When Zr3La2Li2Se10 (I4/mmm) (at 4 GPa) is calculated with DFT (PBEsol), the volume per atom is 22 Å^3/atom.
When rock-salt BiSe (at 2 GPa) is calculated with DFT (PBE), the volume per atom is 28 Å^3/atom. In experiments on BiSe (Fm-3m) at ambient pressure, the volume is 26.87 Å³/atom (diffraction).
We ran LAK on TiHfPb2O6 (Pmm2) (remark: doubtful) and found that its mh* (harmonic average over directions) is 0.562 m_0.
When HgK6Te4 (P63mc) is calculated with r2SCAN+D3(BJ) (remark: doubtful: it includes the strain energy of another functional's geometry), the formation energy from the elements is -1.1 eV/atom.
When TiSi2O6 (C222) (+3% shear strain between [001] and [100]) is calculated with HSE06 hybrid DFT, the calculated direct gap Eg,dir is 5.924 eV.
When SnMgO2 (P4/nmm) is calculated with PBE+D3(BJ), the volume per atom is 14 Å^3/atom.
When GaPbGeH (P3m1) is calculated with DFT (PBEsol), the ρ_calc is 7.932 g/cm3, the a is 4.208 Å, the length of lattice vector c is 4.786 Å and the average distance from the Pb site to its 3 nearest neighbors is 2.458 Å.
We ran r2SCAN+D3(BJ)-ATM on B6N5P (Cm) (+2% biaxial strain in the (010) plane, other dimensions held) and found that its electron band mass is 0.47 m_0.